Simulation summary

[PET-OMAD-S (machine-learned potential)] Co4NiSi10 (space group R-3m, No. 166): volume = 12.6 Å³/atom
[PBE+D3(BJ)] cristobalite-type BPO4, biaxial ε_∥ = -2%, (001) plane: volume = 10.3 Å³/atom [experimental value: unstrained BPO4 (I-4): volume 10.38 Å³/atom (diffraction)]